First-principles data

Cu₄AgZr (F-43m) | hybrid DFT (HSE06) (remark: doubtful: it includes the strain energy of another functional's geometry) | E_form: -0.1 eV per atom
AuTiB (P-3m1) | MACE-MPA-0 (machine-learned potential) | lowest zone-center optical phonon frequency (negative if imaginary): 39.17 cm-1
AlNiLa (C2/m) | DFT (PBEsol) | computed energy band gap: 0.0 eV [measured: AlNiLa (phase not stated): band gap = 0 eV (a metal, no gap)]
RaS2 (C2/c), -1.6% biaxial strain in the (001) plane | DFT (r2SCAN) (remark: without LO-TO splitting) | top zone-centre optical mode: 474 cm-1
AgZnSrBa (F-43m) | WC | E_form: -0.1 eV per atom
NiAg5 (Cmmm) | PET-OMat-S (machine-learned potential) | lowest zone-center optical phonon frequency (negative if imaginary): 91.50 cm-1
TiY₂CaO₆ (R3), at the lattice parameters of CaIn₂TiO₆ | G0W0+BSE | Eb^exc of the direct-exciton ground state: 1.151 eV | lowest bright exciton energy: 5.421 eV | n at 589 nm including e–h interaction: 2.054
Ta2CO (P4/mmm) | DFT (PBEsol) | lowest zone-center optical phonon frequency (negative if imaginary): -142.4 cm-1
KRbGa2Te4 (I422) | DFT (PBEsol) | bulk modulus: 20 GPa
BaTe (barium telluride) (P6₃/mmc) | DD-r2SCANH | computed energy band gap: 2.5 eV
Al₉Nb₂Ti (Fmmm) | r2SCAN+SOC | E_form: -0.5 eV per atom
NiCaGe (P4/nmm) | PET-OMat-S (machine-learned potential) | E_form: -0.5 eV per atom
Nb₃Ti (P4/nmm) | DFT (PBEsol) | lowest zone-center optical phonon frequency (negative if imaginary): 27.96 cm-1
FrNiH (Cmcm) | DFT (PBEsol) | lowest zone-center optical phonon frequency (negative if imaginary): 41.89 cm-1
La2NiSn3 (Pmm2), on the lattice of La2NiGe3 | hybrid DFT (HSE06) | density of states within about 0.2 eV of the Fermi energy: 0.311 states/eV per atom
K2AuLiS2 (C2/m) | SevenNet-l3i5 (machine-learned potential) (remark: without LO-TO splitting) | top zone-centre optical mode: 574 cm-1
InZnSr₄ (P4/mmm), -2.4% uniaxial deformation along [001] | SevenNet-0 (machine-learned potential) | total energy per atom referenced to zero strain: 1.636 meV/atom | applied uniaxial stress (σ > 0 for tension): -0.553 GPa
ordered Ge₀.₅Sn₀.₅O₂ (Pmmm) | hybrid DFT (HSE06) | computed direct band gap: 2.743 eV
DyNaS₂ (R-3m) | MACE-MPA-0 (machine-learned potential) (remark: without LO-TO splitting) | top zone-centre optical mode: 262 cm-1
LaAu2Zn2 (Fmmm) | WC | density of states within about 0.4 eV of the Fermi energy: 0.572 states/eV per atom
ordered Ga₀.₅Al₀.₅As (P3m1), +1% equibiaxial strain in (0001) | DFT (r2SCAN) | atomic volume: 23 Å3/atom
VCsN₂ (Fd-3m) | hybrid DFT (HSE06) | E_form: -0.8 eV per atom
Ni3C (R-3c), +2.4% biaxial strain in the (0001) plane | MACE-MPA-0 (machine-learned potential) | total energy per atom referenced to zero strain: 9.938 meV/atom | avg. in-plane stress (+ = tension): 6.419 GPa
ordered Rb₀.₈K₀.₂H (R-3m), -3% equibiaxial strain in (0001) | DFT (r2SCAN) (remark: without LO-TO splitting) | top zone-centre optical mode: 793 cm-1
ordered Mg₀.₅Hg₀.₅S (P-4m2), uniaxial [100] strain of -3%, laterally clamped | DFT (r2SCAN) | mean distance to the closest neighbouring atom: 2.452 Å | shortest S–neighbor distance in the first coordination shell: 2.419 Å | first-shell S bond distance (max.): 2.548 Å
Ca₄As₂HI (R-3m) | DFT-LDA (remark: doubtful: it includes the strain energy of another functional's geometry) | E_form: -1.2 eV per atom
ordered Sn₀.₅Si₀.₁₂₅Ge₀.₃₇₅ (Cm) | DFT (r2SCAN) | E_form: 0.1 eV per atom
BaMgTe2 (R3m) | DFT (PBEsol) (remark: without LO-TO splitting) | top zone-centre optical mode: 221 cm-1
hexagonal Sb₂Te, uniaxial [1-100] strain of +1.6%, laterally clamped | rVV10 (remark: without LO-TO splitting) | top zone-centre optical mode: 160 cm-1 [measured: Sb2Te (P-3m1): highest zone-centre phonon = 162 cm⁻¹ (film, Raman at room temperature)]
CaNaAsO₄ (I-4) | MGGAC | computed energy band gap: 4.5 eV
Zn₂BeS₂Se (I-4m2) | DFT (PBEsol) | bulk modulus: 80 GPa
InGa₂N₂Sb (Cm) | hybrid DFT (HSE06) (remark: doubtful: it relaxed to a cell whose proportions differ from the given one's by over 8%) | density of states within about 0.2 eV of the Fermi energy: 0.133 states/eV per atom